Calculated properties

We ran r2SCAN+rVV10 on SrRhAs (P2<sub>1</sub>3) (nonmagnetic calculation) and found that its mass density is 6.42 g cm⁻³, its cohesive energy (E<sub>coh</sub>) is 4.60 eV/atom and its density of states at the Fermi energy is 0.225 per eV per atom.
We ran DFT (r2SCAN) on the (001) face of MnZn<sub>2</sub> (I4/mmm) and found that its specific surface energy is 1.3 J/m2.
When MnNi<sub>6</sub>Be<sub>3</sub>Si<sub>2</sub> (P4/nmm) is calculated with revTPSS (remark: the magnetic order is undecided), the largest atom-resolved magnetic moment is 3.40 μB, the magnetisation μ<sub>0M</sub> is 0.42 T and the modulus of the electron spin polarization P(E<sub>F</sub>) is 11 %.
We ran r2SCAN+rVV10 on ScIrSbTe5 (C2/m) and found that its cell volume per atom is 29 Å³/atom.
When La12Fe6Sb (Im-3) is calculated with DFT (r2SCAN), the enthalpy of formation is 0.0 eV/atom.
We ran DFT (r2SCAN) on MnOs<sub>2</sub>B<sub>2</sub> (P-3m1) and found that its net spin moment is 0.0 μ_B/atom.
When double perovskite Ba<sub>2</sub>ScSbO<sub>6</sub> is calculated with hybrid DFT (HSE06), the calculated smallest direct gap is 5.40 eV and the calculated E<sub>g</sub> (with SOC) is 5.34 eV. In experiments on it, the band gap is 4.2 eV (powder, diffuse reflectance).
When La3SbTe3 (R3c) is calculated with r2SCAN+rVV10, the net spin moment is 0.0 μ_B/atom.
We ran hybrid DFT (HSE06) on GeSiH2 (P-3m1) and found that its calculated smallest direct gap is 2.22 eV, its mass density is 2.10 g cm⁻³ and its energy relative to the most stable decomposition products is 69 meV/atom.
We ran DFT (r2SCAN) on Mn<sub>2</sub>Ni<sub>3</sub>Ga (P-3m1) and found that its largest atom-resolved magnetic moment is 3.70 μB, its magnetisation μ<sub>0M</sub> is 1.54 T, its modulus of the electron spin polarization P(E<sub>F</sub>) is 60 % and its magnetic energy difference ΔE = E<sub>other</sub> − E<sub>FM</sub> (lowest-energy other order) is 31 meV per magnetic atom.
We ran DFT (r2SCAN) on Cu<sub>6</sub>FeO<sub>8</sub> (Fm-3m) and found that its B<sub>0</sub> is 155 GPa.
We ran hybrid DFT (HSE06) on Fe<sub>16</sub>Al<sub>4</sub>Ge<sub>3</sub>O<sub>32</sub> (P1) and found that its calculated energy band gap is 1.0 eV.
We ran r2SCAN+DMFT at 600 K with a fixed double counting on ZrCoRh<sub>2</sub> (P4/mmm) (double counting: fixed, bands: r2scan, kelvin: 600) and found that its magnetic-ion contribution to the states at the poorer edge of the DMFT gap (0 if there is no gap or a wide band sets it) is 0.00 %.
When clinoenstatite (magnesium metasilicate) is calculated with DFT (r2SCAN), the B<sub>0</sub> is 116 GPa. In the lab, MgSiO3 (P21/c) shows a bulk modulus of 111 GPa (clinoenstatite P21/c).
We ran DFT (r2SCAN) on Fe3Mn2Y (P6mm) and found that its modulus of elasticity in shear is 47 GPa and its elastic modulus is 118 GPa.
When KSr<sub>2</sub>Ni<sub>2</sub>O<sub>6</sub> (P1) is calculated with r2SCAN+U, the enthalpy of formation is -1.8 eV/atom.
We ran DFT (r2SCAN) on TaMn<sub>7</sub>Ni<sub>8</sub>Sb<sub>8</sub> (F-43m) and found that its B<sub>0</sub> is 118 GPa.
When ScCo<sub>2</sub>Sn (I4/mmm) is calculated with DFT (r2SCAN), the net spin moment is 0.3 μ_B/atom. Experimentally, ScCo2Sn (Fm-3m) has a saturation moment per atom of 0.255 μB (at 4.2 or 5 K).
We ran DFT (r2SCAN) on CoNi<sub>5</sub> (P-62m) and found that its modulus of elasticity in shear is 89 GPa and its elastic modulus is 237 GPa.
When KCu<sub>3</sub>Mg<sub>2</sub>Ru<sub>2</sub>O<sub>12</sub> (Pn-3) is calculated with r2SCAN+U, the mass density is 5.44 g cm⁻³ and the energy relative to the most stable decomposition products is 33 meV/atom.
When HfTiSbSe<sub>6</sub> (P312) is calculated with r2SCAN+rVV10, the cell volume per atom is 25 Å³/atom.
We ran DFT (r2SCAN) on Ru<sub>3</sub>IrO<sub>8</sub> (Immm) and found that its modulus of elasticity in shear is 108 GPa and its elastic modulus is 285 GPa.
When Ca<sub>3</sub>RuO<sub>5</sub> (P-1) is calculated with DFT (r2SCAN), the cell volume per atom is 13 Å³/atom.
When ZrNbAl (Pmmm) (nonmagnetic calculation) is calculated with DFT (r2SCAN), the enthalpy of formation is -0.4 eV/atom.